Computed values

Pb3GeO6 (R-3) by PBEsol -> harmonic mean of the directional hole effective masses 1.023 m_0, G_Hill 50.76 GPa, VRH Young's modulus 133.6 GPa, elastic tensor component C11 187.4 GPa, elastic tensor component C12 95.95 GPa
Sr6SeSTe4 (C2/m) by r2SCAN -> calculated energy gap 2.13 eV
AuAg2Rb3Cl6 (C2/m) by HSE06 -> calculated energy gap 4.80 eV
CaCuAl (I4/mmm) by AM05 (remark: doubtful: it includes the strain energy of another functional's geometry) -> energy relative to the P-62m phase 8.26 meV per atom
Nb3TaCN (Cm) by r²SCAN+SOC -> electronic density of states near the Fermi level (within about 0.2 eV) 0.576 states/eV per atom
SnGeSi4 (I-4m2), +3.6% shear strain between [110] and [001] by PBEsol -> strain energy per atom 5.500 meV per atom, tangential stress 2.168 GPa
alpha-zinc pyrovanadate by PBEsol -> cell volume per atom 13.2 Å³/atom [expt.: Zn2V2O7 (C2/m): volume = 12.71 Å³/atom (diffraction)]
AlIn4P4Sb (P1) by HISS -> calculated energy gap 1.98 eV
Zn5PbS4Te2 (Cm), on the lattice of HgZn5S4Te2 by r2SCAN (remark: without LO-TO splitting) -> maximum zone-center phonon frequency (no LO-TO splitting) 333 cm-1
La2Mn2O3S2 (I4/mmm) by r²SCAN+rVV10 (remark: not the ground state) -> largest local magnetic moment (spin contribution) 4.190 Bohr magnetons
ThMgI2Br4 (C2/m) by r²SCAN+D3(BJ) -> harmonic mean of the directional hole effective masses 1.849 m_0, highest zone-center phonon frequency of the computed cell 284.3 cm-1, alloy formation enthalpy from the P-31m parent compounds MgThI6 and MgThBr6 3.281 meV per atom
ordered MgGeP0.5Sb1.5 (C2) by HSE06 -> transverse wave speed cT in a polycrystalline solid 2.368 km s⁻¹, Debye temperature (elastic) 257.1 K
ordered ZnSe0.25Te0.75 (Pmm2) by DD-RSH-CAM+SOC -> calculated energy gap 2.12 eV
SrCa2O3 (Immm) by RPA@r²SCAN -> formation energy -2.93 eV atom⁻¹
2H-elemental silver by r2SCAN -> unit-cell edge length a 2.909 Å, unit cell dimension c 4.732 Å, mass per unit volume 10.33 g/cm^3, avg. NN distance rNN 2.901 Å, average nearest-neighbor distance around Ag (CN = 12) 2.905 Å [expt.: a = 2.93, c = 4.79 Å (diffraction); Ag (Fm-3m): density = 10.5 g/cm³ (pure)]
zinc blende ZnSe (F-43m), +3.6% shear strain between [110] and [001] by PBEsol on HSE06 bands + spin-orbit coupling -> directionally averaged electron mobility at 300 K 741.1 cm²/(V s), isotropically averaged hole mobility (T = 300 K) 96.36 cm²/(V s) [expt.: unstrained ZnSe (F-43m): hole mobility = 28 cm²/(V s) (298 K); unstrained ZnSe (sphalerite, F-43m): electron mobility = 540 cm²/(V s) (298 K)]
AuAgY2Sr2Se2Te4 (Amm2) by PBEsol -> cell volume per atom 27.5 Å³/atom
NbTaGe (Fmmm), -2% uniaxial strain along [001] by r2SCAN -> cell volume per atom 16.7 Å³/atom
Mg3CdS4 (P-43m) by rSCAN -> formation energy -1.46 eV atom⁻¹
TiTa5C6 (P-3m1) by PBEsol -> formation energy -0.74 eV atom⁻¹
AlSnMg6 (P4/mmm) by optB88-vdW -> cell volume per atom 21.6 Å³/atom
β1-AlCu3, -1% uniaxial strain along [001] by LDA -> calculated energy gap 0.00 eV
Mo3Zr3N4 (R32) by r2SCAN -> unit-cell edge length a 5.298 Å, unit cell dimension c 15.69 Å, mass per unit volume 8.065 g/cm^3, avg. NN distance rNN 2.143 Å
GaBr2I (P-1), at 4 GPa by r²SCAN+D3(BJ) -> lowest zone-center optical phonon frequency (negative if imaginary) 43.85 cm-1